- MgCoO₂ (R3̄m), at 8 GPa: HSE06 net magnetic moment μ 0.75 Bohr magnetons per atom
- WC-type molybdenum mononitride: PET-MAD-S 1.6 (machine-learned potential) (remark: doubtful: it includes the strain energy of another functional's geometry) ΔH_f -0.44 eV per atom [measured: MoN (phase not stated): formation enthalpy = -17 kcal/mol]
- zinc telluride (P6₄22): LDA lowest zone-center optical phonon frequency (negative if imaginary) 41.01 cm^-1
- NbTi3Ge4 (Pmmm): PBE electronic density of states near the Fermi level (within about 0.2 eV) 0.576 states/eV per atom
- rock-salt SnS (Fm-3m), on the lattice of SnSe: vdW-DF-cx Hill-averaged shear modulus G_H 25.48 GPa, modulus of elasticity (Hill average) 61.73 GPa, C11 90.05 GPa, C12 8.49 GPa, C44 18.42 GPa, Poisson's ratio (Hill) 0.212 [measured: SnS (Pnma): shear modulus = 23.1 GPa (at room temperature, from the speeds of sound, on a sintered polycrystal); unstrained SnS (Pnma): Young's modulus = 39.6 GPa (ultrasonic pulse echo), Poisson's ratio = 0.251 (polycrystal, 97% dense, ultrasonic longitudinal and transverse speeds)]
- V₂Nb₂MoC₅ (R3̄m): r2SCAN+rVV10 volume per atom 10.1 Å³ per atom
- rock salt potassium bromide, at 2 GPa: B3LYP computed min. direct gap 6.205 eV [measured: KBr (rock salt, Fm-3m) at ambient pressure: band gap = 7.4 eV (mostly low-temperature values)]
- HfPtSe₄ (C2/m), -1% biaxial strain in the (100) plane: r2SCAN+D3(BJ) (remark: doubtful: the gap is so narrow that the bands may be crossed or inverted) computed E_g 0.12 eV
- ordered Ge₀.₅Si₀.₅O₂ (P6̄m2), at 4 GPa: r2SCAN lattice parameter a 5.366 Å, cell length c 8.758 Å, theoretical density 2.504 g/cm³, average nearest-neighbour interatomic distance 1.616 Å, shortest Ge nearest-neighbour distance 1.696 Å, first-shell Ge bond distance (max.) 1.697 Å
- AgCuO (Cmme): PBE computed E_g 0.24 eV
- CoPt2Fe (R-3m): SCAN net magnetic moment μ 1.36 Bohr magnetons per atom
- hexagonal cadmium selenide: PBE C33 74.94 GPa, C44 12.86 GPa, Poisson's ratio (Hill) 0.352, polycrystalline longitudinal sound velocity 3.486 km s⁻¹, transverse sound velocity v_t of the polycrystalline aggregate 1.666 km s⁻¹, elastic-constant Debye temperature T_D 180.4 K [measured: C33 = 83.6 GPa (hexagonal, single crystal, constant electric field), C44 = 13.2 GPa, Poisson's ratio = 0.37, longitudinal speed of sound = 3.86 km/s (300 K), transverse speed of sound = 1.54 km/s (300 K), Debye temperature = 181 K]